{"compound": "hafnium vanadium phosphide (HfV3P2)", "space_group": "I4mm", "system": "-0.75% (110) biaxial strain", "method": "DFT (PBEsol)", "remark": "without LO-TO splitting", "maximum zone-center phonon frequency (no LO-TO splitting) [1/cm]": 435}
{"compound": "SrCaZrPbO6", "space_group": "R3", "method": "DFT (r2SCAN)", "G_H [GPa]": 65.71, "E_VRH [GPa]": 170.1, "elastic stiffness constant C11 [GPa]": 253.1, "elastic stiffness constant C12 [GPa]": 118.2, "elastic stiffness constant C13 [GPa]": 88.01, "elastic stiffness constant C33 [GPa]": 177.7}
{"compound": "LaGaOSe2", "space_group": "Pbcm", "method": "hybrid DFT (HSE06)", "remark": "doubtful", "harmonic mean of the directional hole effective masses [mₑ]": 0.474}
{"compound": "rhodium arsenide (RhAs2)", "space_group": "P21/c", "method": "DFT (r2SCAN)", "lowest zone-center optical phonon frequency (negative if imaginary) [1/cm]": 103.3, "lattice thermal conductivity (κ_xx + κ_yy + κ_zz)/3 at room temperature [W/m·K]": 28.27, "directionally averaged lattice thermal conductivity at room temperature without isotope scattering [W/m·K]": 28.27}
{"compound": "Ba-Au-Cu compound Ba2AuCu", "space_group": "R3m", "system": "+2.4% axial strain along [1-100] at fixed cross-section", "method": "hybrid DFT (HSE06)", "density of states within about 0.2 eV of the Fermi energy [states/eV per atom]": 0.496, "average electron speed at the Fermi level [10⁵ m/s]": 4.086, "elastic strain energy [meV/atom]": 3.004, "axial stress under uniaxial loading (tensile positive) [GPa]": 1.021}
{"compound": "cadmium zinc selenide (Cd3ZnSe4)", "space_group": "R3m", "method": "DFT (r2SCAN)", "remark": "without LO-TO splitting", "maximum zone-center phonon frequency (no LO-TO splitting) [1/cm]": 222}
{"compound": "SiP", "space_group": "P-3m1", "system": "+1% biaxial strain in (0001), no Poisson relaxation", "experiment": "unstrained SiP (Cmc21): band gap 1.71 eV", "method": "r2SCAN50", "computed minimum vertical band gap [eV]": 4.822}
{"compound": "LiNa2CuO2", "space_group": "I4/mmm", "method": "LDA+U", "computed electronic band gap [eV]": 1.91}
{"compound": "MgZr2Ir3", "space_group": "P4/mmm", "method": "PET-OMAD-S (machine-learned potential)", "enthalpy of formation [eV per atom]": -0.73}
{"compound": "Ga4PAs2Sb", "space_group": "I-4", "method": "LC-ωPBE", "computed electronic band gap [eV]": 5.66}
{"compound": "zirconium titanium silver nitride (ZrTi2AgN)", "space_group": "P4/mmm", "system": "-1% [110] uniaxial strain", "method": "DFT (PBEsol)", "remark": "without LO-TO splitting", "maximum zone-center phonon frequency (no LO-TO splitting) [1/cm]": 645}
{"compound": "InAl7N5AsP2", "space_group": "Pm", "method": "DFT (PBEsol)", "computed electronic band gap [eV]": 0.00}
{"compound": "Be2GeSiP4", "space_group": "I-4", "method": "DFT (PBEsol)", "θ_D from elastic constants [K]": 611.1}
{"compound": "RbZnSbI6", "space_group": "P312", "method": "DFT (r2SCAN)", "lowest zone-center optical phonon frequency (negative if imaginary) [1/cm]": 21.47, "relative permittivity ε_r (electronic contribution, averaged over directions)": 4.354, "direction-averaged n(0)": 2.087, "extraordinary minus ordinary refractive index": -0.379}
{"compound": "Xe", "space_group": "P63/mmc", "system": "under an applied pressure of 3 GPa", "method": "PET-MAD-S 1.6+D3(BJ) (machine-learned potential)", "average volume per atom [Å3/atom]": 44.4}
{"compound": "In3GaSb2As6", "space_group": "P3m1", "system": "on the lattice of In3GaAl2As6", "method": "DFT (r2SCAN)", "density of states within about 0.4 eV of the Fermi energy [states/eV per atom]": 0.271}